* AuInSn (space group P3m1): GGA-PBE V/N 25.0 Å³ per atom
* TaRuO4 (space group P21/c, No. 14): SevenNet-0 (machine-learned potential) V/N 10.5 Å³ per atom
* hexagonal BN, -0.8% uniaxial strain along [1-100]: rev-vdW-DF2 V/N 8.9 Å³ per atom; vs experimental value: unstrained BN (P63/mmc): volume 9.04 Å³/atom (diffraction)
* B2 AgMg (space group Pm-3m, No. 221), +1.5% biaxial strain in the (001) plane: EAM (force field) V/N 19.7 Å³ per atom; vs experimental value: unstrained AgMg (Pm-3m): volume 18.00 Å³/atom (diffraction)
* Si3Ge2Sn (space group P3m1, No. 156): PET-MAD-S 1.6 (machine-learned potential) V/N 23.3 Å³ per atom
* W4S5Se3 (space group Cm, No. 8), +3% biaxial strain in the (100) plane: MACE-MPA-0+D3(BJ) (machine-learned potential) V/N 19.8 Å³ per atom
* ZnSe (space group Fm-3m): DFT-LDA V/N 17.6 Å³ per atom; vs experimental value: ZnSe (F-43m): volume 22.55 Å³/atom (diffraction)
* cubic perovskite TiBaO3: r²SCAN V/N 12.7 Å³ per atom; vs experimental value: volume 12.89 Å³/atom (diffraction)
* ReWS3Se (space group P3m1, No. 156): PBE+D3(BJ) V/N 18.0 Å³ per atom
* InAlAsBi (space group Pm): SevenNet-0 (machine-learned potential) V/N 31.0 Å³ per atom
* La2ZnMoO6 (space group R-3): GGA-PBE V/N 13.0 Å³ per atom
* bcc Fe (space group Im-3m, No. 229): GGA-PBE V/N 11.3 Å³ per atom; vs experimental value: volume 11.73 Å³/atom (diffraction)
* PbGeO3 (space group Pm-3m, No. 221), -2% uniaxial strain along [001]: vdW-DF-cx V/N 11.6 Å³ per atom; vs experimental value: unstrained PbGeO3 (R-3): volume 17.08 Å³/atom (293 K, diffraction)
* NbTaAs2 (space group Imm2, No. 44), +0.5% biaxial strain in the (001) plane: optB88-vdW V/N 18.0 Å³ per atom
* Ti4IrCu3 (space group P4/mmm): MACE-MPA-0 (machine-learned potential) V/N 14.6 Å³ per atom
* half-Heusler SnNiHf (space group F-43m, No. 216), -3% uniaxial strain along [111]: DFT-LDA V/N 17.7 Å³ per atom; vs experimental value: unstrained SnNiHf (F-43m): volume 18.76 Å³/atom (diffraction)
* HgCdSTe (space group P3m1, No. 156), +0.8% biaxial strain in the (0001) plane: revPBE V/N 33.0 Å³ per atom
* MoWO4 (space group Cmmm, No. 65), -0.75% uniaxial strain along [010]: GGA-PBE V/N 11.1 Å³ per atom
* half-Heusler PtHfGe: r²SCAN V/N 19.3 Å³ per atom
* Sn2NiCo2S2 (space group C2/m, No. 12), -1% uniaxial strain along [001]: MACE-MPA-0 (machine-learned potential) V/N 15.7 Å³ per atom
* Bi2SnTe4 (space group I-4m2, No. 119), at 3 GPa: GGA-PBE V/N 33.4 Å³ per atom
* Al2Nb (space group P6222, No. 180): RPBE V/N 17.3 Å³ per atom
* β-Sn3N4: r²SCAN V/N 16.6 Å³ per atom
* cubic Rb2Se, +2.4% biaxial strain in the (110) plane: GGA-PBE V/N 45.9 Å³ per atom; vs experimental value: unstrained Rb2Se (Fm-3m): volume 42.97 Å³/atom (diffraction)